PBE run on CuCo2Ni (Pmm2), +1.12% shear strain between [100] and [001] finished: net magnetic moment μ = 1.02 μ_B/atom
PBEsol run on Co2PtNi2 (R3m), +2.4% biaxial strain in the (0001) plane, other dimensions held finished: net magnetic moment μ = 1.01 μ_B/atom
r²SCAN run on trigonal IrCo2Ag (P3m1, no. 156) finished: net magnetic moment μ = 1.09 μ_B/atom
LDA run on Heusler Co2FeGe (Fm-3m) finished: net magnetic moment μ = 1.37 μ_B/atom [observed: saturation moment per atom 1.525 μB (polycrystal, magnetometry)]
PBE run on hexagonal YFeCo3B (P6/mmm, no. 191) finished: net magnetic moment μ = 0.75 μ_B/atom [observed: saturation moment per atom 0.717 μB]
r²SCAN run on Sr5V2InO10 (I4/mmm) finished: net magnetic moment μ = 0.16 μ_B/atom
PBE run on trigonal Li2MnF6 (P-31c, no. 163), spin-polarized, FM finished: net magnetic moment μ = 0.33 μ_B/atom
HSE06 run on tetragonal Ba2FeNbO6 (P4/mmm, no. 123), P4/mmm configuration, 67% heteroatomic pairs finished: net magnetic moment μ = 0.50 μ_B/atom
LDA run on hexagonal Zr2Fe3Ga (P63/mmc, no. 194) finished: net magnetic moment μ = 0.56 μ_B/atom
r²SCAN run on HfVO4 (Pc), -1% biaxial strain in the (001) plane finished: net magnetic moment μ = 0.17 μ_B/atom
r²SCAN run on orthorhombic Li2HgFeF7 (Imma, no. 74) finished: net magnetic moment μ = 0.00 μ_B/atom
rSCAN run on orthorhombic FeNiGe2 (Pmc21, no. 26), -2.25% biaxial strain parallel to (001) finished: net magnetic moment μ = 0.40 μ_B/atom